| Compound | Symmetry | Case | Functional | Atomic volume [Å³ per atom] | measured |
|---|---|---|---|---|---|
| Ga3AlAs4 | P-4m2 | - | r2SCAN+D3(BJ) | 22.5 | - |
| LiIn3Ga3Bi | P4mm, tetragonal | - | WC | 22.5 | - |
| TiNbCu4 | F-43m, cubic | +1% (001) biaxial strain | DFT (LDA) | 12.9 | - |
| fcc rhodium | - | at p = 7.5 GPa | CHGNet 0.3.0 (machine-learned potential) | 13.8 | Rh (Fm-3m) at ambient pressure: volume = 13.75 Å³/atom (diffraction) |
| HfTaC2 | P4/mmm, tetragonal | - | MACE-MPA-0 (machine-learned potential) | 11.8 | - |
| AuAg3 | Cmmm, orthorhombic | under uniaxial strain of -1.5% in the [001] direction | EAM (force field) | 16.8 | - |
| ordered Mg0.5Zn0.5O | C2/m, monoclinic | under uniaxial strain of +1% in the [010] direction | rigid-ion Morse (force field) | 9.3 | - |
| InVC2 | P63mc, hexagonal | - | PET-OMat-S+D3(BJ) (machine-learned potential) | 13.8 | - |
| rock-salt VC | Fm-3m | - | PET-MAD-S 1.6 (machine-learned potential) | 8.9 | volume = 9.14 Å³/atom (diffraction) |
| AlSc2InN4 | I4/mmm | - | DFT-PBEsol | 10.9 | - |
| wurtzite InP | P63mc | - | PET-MAD-S 1.6 (machine-learned potential) | 25.7 | InP (F-43m): volume = 25.41 Å³/atom (diffraction) |
| half-Heusler LiInSn | F-43m | - | PBE+D3(BJ) | 25.0 | volume = 24.80 Å³/atom (diffraction) |
| HfSiGe2 | P-4m2 | - | PET-OMat-S (machine-learned potential) | 25.1 | - |
| ordered Si0.5Sn0.5 | I-4m2, tetragonal | - | GFN1-xTB (tight binding) | 18.9 | - |
| Li2PbNAs | P4/mmm, tetragonal | - | DFT-PBE | 16.4 | - |
| SnSi9C2 | Cm | -3% uniaxial strain along [010] | DFT (LDA) | 16.7 | - |
| Cs2PdF6 | Fm-3m | +1% uniaxial strain along [111] | DFT-PBEsol | 20.0 | unstrained Cs2PdF6 (Fm-3m): volume = 20.25 Å³/atom (diffraction) |
| B2 AuZn | - | - | rVV10 | 16.5 | volume = 15.48 Å³/atom (diffraction) |
| Sr | Im-3m | - | MACE-MPA-0 (machine-learned potential) | 54.1 | Sr (Fm-3m): volume = 56.32 Å³/atom (diffraction) |
| Fe2CoPt5Ni2 | P4mm, tetragonal | -0.5% (100) biaxial strain | EAM (force field) | 12.7 | - |
| hcp Au | P63/mmc | - | PBE+D3(BJ) | 17.2 | volume = 17.77 Å³/atom (diffraction) |
| ordered In0.5Ga0.5Te | I222, orthorhombic | at p = 4 GPa | DFT (LDA) | 24.8 | - |
| Ni (nickel) | Fm-3m, cubic | ferromagnetic order | DFT-PBE | 10.9 | Ni (Fm-3m): volume = 10.94 Å³/atom (293 K, diffraction) |
| Pt2TaSi | Pmc21, orthorhombic | - | PET-OMAD-S (machine-learned potential) | 15.3 | - |